We ran PET-OMat-S (machine-learned potential) on cubic GeTe and found that its atomic volume is 27 Å^3/atom. Experimentally, it has a volume of 27.27 Å³/atom (diffraction).

When hexagonal NaYPd₁₀ [P6/mmm] (+0.8% [0001] uniaxial strain) is calculated with SevenNet-l3i5 (machine-learned potential), the atomic volume is 18 Å^3/atom.

We ran SevenNet-l3i5 (machine-learned potential) on rhombohedral Ru₂Co₂Ni [R3m] and found that its atomic volume is 12 Å^3/atom.

We ran r²SCAN on monoclinic Cd₅Se₄Te [C2/m] (at 0.5 gigapascals) and found that its atomic volume is 24 Å^3/atom.